Q: What does HSE03 give for InNbO4 in P2/c (+1.5% uniaxial strain along [010])?
A: The calculated electronic band gap is 4.52 eV.

Q: What does hybrid DFT (HSE06) give for lithium indate in R-3m, #166?
A: The calculated electronic band gap is 3.36 eV.
When LiInO2 (I41/amd) is measured, the optical gap is 4.0 eV (from a Tauc plot, at an unstated temperature, by diffuse reflectance, on a powder).

Task: estimate the hybrid DFT (HSE06) result for Hf4C3O in R-3m.
Answer: calculated electronic band gap 0.00 eV

Task: estimate the hybrid DFT (HSE06) result for In2Ge2S7 in Fd-3m, #227.
Answer: calculated electronic band gap 0.00 eV

Q: What does OFR2 give for Ag2CuIn2 in C2/m, #12 ((010) biaxial strain, ε = -1.5%)?
A: The calculated electronic band gap is 0.00 eV.

Q: What does r2SCANh give for W3Se3S2Te in Cm, #8 (strained +6.75% in shear between [100] and [010])?
A: The calculated electronic band gap is 1.45 eV.

Q: What does HISS give for TaWAs2 in Imm2?
A: The calculated electronic band gap is 0.00 eV.

Q: What does rev-vdW-DF2 give for Li2MgZnF6 in P4/mmm, #123?
A: The calculated electronic band gap is 3.47 eV.

Q: What does DFT-PBEsol give for ZrPt6Cu in P4/mmm, #123 (under an applied pressure of 16 GPa)?
A: The calculated electronic band gap is 0.00 eV.

Q: What does DFT (r2SCAN) give for Ag2TiS2Te in Cmc21?
A: The calculated electronic band gap is 0.81 eV.

Task: estimate the HSE12 result for In4Al2N5P in P3m1, #156.
Answer: calculated electronic band gap 0.00 eV

Q: What does r2SCAN+rVV10 give for Pt3TeS3Se2 in P3m1, #156 ((0001) in-plane biaxial strain of -3%, no out-of-plane cell relaxation)?
A: The calculated electronic band gap is 0.00 eV.

Q: What does DFT-PBEsol give for Mn3Pd in P-4m2, #115?
A: The calculated electronic band gap is 0.00 eV.

Q: What does hybrid DFT (HSE06) give for La2YAg in I4/mmm, #139?
A: The calculated electronic band gap is 0.00 eV.

Task: estimate the evGW@r2SCAN result for In2Ga2Te3S3 in Cm.
Answer: calculated electronic band gap 1.32 eV

Q: What does MS-PBEl give for Ta8V in I4/mmm, #139?
A: The calculated electronic band gap is 0.00 eV.

Q: What does WC give for Li5IrO4 in C2/m, #12?
A: The calculated electronic band gap is 0.00 eV.

Task: estimate the rSCAN result for Ta3NbMo2 in P4/mmm, #123.
Answer: calculated electronic band gap 0.00 eV

Q: What does rSCAN give for orthorhombic Cu2GeSe3 in Imm2?
A: The calculated electronic band gap is 0.00 eV.
As measured, it has a band gap of 0.78 eV (direct).

Task: estimate the hybrid DFT (HSE06) result for K2PuCl6 in P-3m1.
Answer: calculated electronic band gap 2.83 eV

Q: What does r2SCANh give for C10H22Cl4Se2Sn in C2/c, #15?
A: The calculated electronic band gap is 3.98 eV.

Task: estimate the DFT (r2SCAN) result for Pb4SnS2Se3 in R-3m, #166 ((0001) biaxial strain, ε = -2%) (remark: doubtful: the gap is so narrow that the bands may be crossed or inverted).
Answer: calculated electronic band gap 0.07 eV

Q: What does DFT-PBEsol give for quaternary Heusler CrFeCoGe in F-43m (-1.6% biaxial strain in the (001) plane)?
A: The calculated electronic band gap is 0.00 eV.

Task: estimate the PBEsol+SOC result for In2CoSn in P63/mmc, #194.
Answer: calculated electronic band gap 0.00 eV

Q: What does DFT (r2SCAN) give for Sc2Hf5ZrN8 in I4/mmm, #139 (under an applied pressure of 2 GPa)?
A: The calculated electronic band gap is 0.00 eV.

Q: What does SOGGA11 give for GeMoSe3Te in Pm, #6 (fixed SnMoSe3Te cell)?
A: The calculated electronic band gap is 0.00 eV.

Q: What does WC give for NbSi2O6 in P-31m?
A: The calculated electronic band gap is 0.00 eV.

Task: estimate the GW (G₀W₀@PBEsol) result for 1T-hafnium(IV) sulfide.
Answer: calculated electronic band gap 1.89 eV
In the lab, it shows a band gap of 2.01 eV (CdI2-type layered hexagonal, single crystal, 300 K, optical absorption).

Q: What does PBEsol+DMFT give for MnSi2 in P4/mmm?
A: The calculated electronic band gap is 0.00 eV.

Task: estimate the hybrid DFT (HSE06) result for CdAg3 in P63/mmc, #194 ((0001) in-plane biaxial strain of +1.5%, no out-of-plane cell relaxation).
Answer: calculated electronic band gap 0.00 eV

Task: estimate the N12 result for MgNi2O3 in Immm, #71.
Answer: calculated electronic band gap 0.00 eV

Task: estimate the r2SCAN0 result for SrCaPb2Te4 in Imma, #74.
Answer: calculated electronic band gap 3.31 eV